GaHg3Ba2 (space group Pmm2), on the lattice of Ba2Ag3Ga by PET-OMat-S (machine-learned potential) (remark: without LO-TO splitting) → highest zone-center phonon 162 cm-1
Zn4SeSPo2 (space group I-4) by PET-MAD-S 1.6+D3(BJ) (machine-learned potential) (remark: without LO-TO splitting) → highest zone-center phonon 281 cm-1
Fe3O4 (space group Fd-3m) by GGA-PBEsol (remark: doubtful: the run may have ended in a false, metastable or unconverged electronic or spin state; without LO-TO splitting) → highest zone-center phonon 625 cm-1 [observed: highest zone-centre phonon 668 cm⁻¹ (magnetite, single crystal, A1g, highest of the Raman-active modes, polarized Raman)]
AlInY4 (space group P-6m2), on the lattice of Sc4InAl by HSE06 (remark: without LO-TO splitting) → highest zone-center phonon 317 cm-1
InSiCN (space group P3m1) by GGA-PBEsol (remark: without LO-TO splitting) → highest zone-center phonon 805 cm-1
wolframite TaInO4, +1% uniaxial strain along [010], other dimensions held by GGA-PBEsol (remark: without LO-TO splitting) → highest zone-center phonon 792 cm-1 [observed: unstrained TaInO4 (P2/c): highest zone-centre phonon 829 cm⁻¹ (powder, Raman scattering)]
Zn4Cu (space group I4/mmm) by HSE06 (remark: without LO-TO splitting) → highest zone-center phonon 185 cm-1
COS (space group R3m) by PBEsol+D3 (remark: without LO-TO splitting) → highest zone-center phonon 2015 cm-1 [observed: COS (R3m): highest zone-centre phonon 2004 cm⁻¹ (film, 65 K, infrared transmission at normal incidence)]